Calculated properties

InGa2AlO6 (space group Cm) / HSE06@PBE / calculated band gap 4.0 eV
InGaAlPAs₂ (space group #6) / HSE06@PBE / calculated band gap 1.4 eV
MgGeO₃ (100) surface (space group #12), thickness t = 5.3 Å / PBEsol / calculated band gap 1.9 eV; vs experiment: bulk MgGeO3 (Pbca): optical gap 5.68 eV (polycrystal, 295 K, diffuse reflectance)
MgGeP₂ (010) surface (space group #33), thickness t = 4.1 Å / PBE+D3(BJ) / calculated band gap 1.6 eV; vs experiment: bulk MgGeP2 (sphalerite, F-43m): band gap 2.0 eV
FeCoTe2 (space group Imm2), (100) surface, 3.9 Å film / PBEsol (remark: doubtful) / calculated band gap 0.0 eV
CaCo₂As₂ (100) surface (space group #139), thickness t = 8.0 Å / LDA / calculated band gap 0.0 eV
Bi₂O₂Se (101) surface (space group #139), thickness t = 7.5 Å / HSE06@PBE / calculated band gap 2.5 eV
Nb4Ta2C3 (space group C2/m), (100) surface, 8.1 Å film / PBE / calculated band gap 0.0 eV
Y₂AlInN₄ (space group #25) / HSE06@PBE / calculated band gap 2.5 eV
Ge₄TeSe₃, atomically thin sheet / HSE06@PBE / calculated band gap 1.4 eV
hexagonal La2O3 (space group P-3m1), (0001) surface, 6.2 Å film / PBE+D3(BJ) / calculated band gap 3.8 eV; vs experiment: bulk La2O3 (P-3m1): band gap 5.5 eV
Sn₂SeTe (space group #166) / LDA / calculated band gap 0.0 eV
LaScSi (100) surface (space group #139), thickness t = 4.3 Å / PBE / calculated band gap 0.0 eV
Y2Re2AlSb (space group Amm2), (010) surface, 8.4 Å film / PBE / calculated band gap 0.0 eV
Pb₃SeTe₂ (space group #139) / TPSS / calculated band gap 0.4 eV
Cs₂Hg₂Sb₂Se₃S₃ (space group #8) / AM05 / calculated band gap 1.0 eV
K₂FCl (space group #28) / r2SCAN / calculated band gap 5.7 eV
PbSiCS (space group #160), atomically thin sheet, layer number N = 1 / PBEsol+D3 / calculated band gap 0.5 eV
TiVS₄ (space group #10) / LDA / calculated band gap 0.0 eV
NbC (space group F-43m), (110) surface, 8.6 Å film / PW91 / calculated band gap 0.0 eV; vs experiment: bulk NbC (NaCl type, Fm-3m): band gap 0 eV (a metal, no gap)
PbSe, atomically thin sheet / HSE06@PBE / calculated band gap 1.7 eV
Hf₃TiN₄ (space group #221) / WC / calculated band gap 0.0 eV
Ga₅BAs₆ (space group #157) / PBEsol / calculated band gap 0.4 eV
PtP₂SnSe₆ (space group #5), atomically thin sheet, layer count 2 / rev-vdW-DF2 / calculated band gap 0.8 eV
anatase HfO2 (space group I41/amd), (001) surface, 7.8 Å film / HSE06@PBE / calculated band gap 5.5 eV; vs experiment: HfO2 (phase not stated): band gap 6.0 eV (gate oxide)
Cs₂HgS₂ (space group #55) / HSE06 / calculated band gap 3.3 eV
HfGeO4 (space group Cmmm), (100) surface, 9.8 Å film / HSE06@PBE / calculated band gap 2.2 eV
NaTaO₃ (space group #161) / PBEsol / calculated band gap 2.7 eV; vs experiment: NaTaO3 (perovskite, Pnma): band gap 4.0 eV (approximate)
WSSe (space group #164), atomically thin sheet, layer count 4 / LDA (VWN) / calculated band gap 0.8 eV; vs experiment: WSSe (P3m1): optical gap 1.84 eV (film, 1 layer, photoluminescence band centre)
B2 PtAl (110) surface, thickness t = 4.3 Å / PBE / calculated band gap 0.0 eV; vs experiment: bulk PtAl (cubic chiral B20 (FeSi type), P213): band gap 0 eV (metallic, no gap)
HgTe (100) surface (space group #119), thickness t = 14.7 Å / PBE / calculated band gap 0.0 eV; vs experiment: bulk HgTe (F-43m): band gap 0.0 eV (300 K)
CoZnTe₂ (space group #160) / PBE / calculated band gap 0.0 eV